[DFT-PBEsol] gray arsenic (R-3m): volume = 21 Å³ per atom; vs observed: volume = 21.53 Å³/atom (diffraction)
[MACE-MPA-0 (machine-learned potential)] PbGeO2Te (I4mm): volume = 19 Å³ per atom